DFT results

| Formula | Space group | Theory | Volume [Å³/atom] | expt. |
|---|---|---|---|---|
| orthorhombic NiCoMo2 | Pmmm, orthorhombic | PBE | 13 | - |
| monoclinic SnZrN2Cl2 | C2/m, monoclinic | PBE+D3(BJ) | 17 | - |
| LaTaO4 | P2/c | vdW-DF-C09 | 14 | LaTaO4 (Cmc21): volume 13.70 Å³/atom (diffraction) |
| BaPbTi2O6 | I4mm | PBE | 14 | - |
| rhombohedral MgAu | R-3m, rhombohedral | PBEsol | 17 | MgAu (Pm-3m): volume 17.31 Å³/atom (diffraction) |
| orthorhombic PdPtSi2 | Pmn21, orthorhombic | vdW-DF | 16 | - |
| tetragonal KH2N | P42/ncm, tetragonal | PBEsol | 12 | KH2N (P21/m): volume 13.86 Å³/atom (diffraction) |
| rhombohedral NbTaLi2O6 | R3, rhombohedral | PET-OMat-S+D3(BJ) (machine-learned potential) | 11 | - |
| orthorhombic ZrHfS3O | Amm2, orthorhombic | PBE | 20 | - |
| tetragonal LiCsBr2 | P4/nmm, tetragonal | revPBE+D3(BJ) | 34 | - |
| zinc blende AlP | F-43m, cubic | PET-OMat-S (machine-learned potential) | 21 | - |
| triclinic Sn4RbCsCl5Br5 | P1, triclinic | LDA | 28 | - |
| Sr4MgZnN4 | Cmmm | LDA+U | 18 | - |
| cubic Laves phase Ru2La | - | PBE | 19 | volume 19.49 Å³/atom (diffraction) |
| cubic Pb3SnCs4I12 | Im-3m, cubic | optB88-vdW | 52 | - |
| CsCl-type AgLi | - | PBE | 16 | volume 15.90 Å³/atom (diffraction) |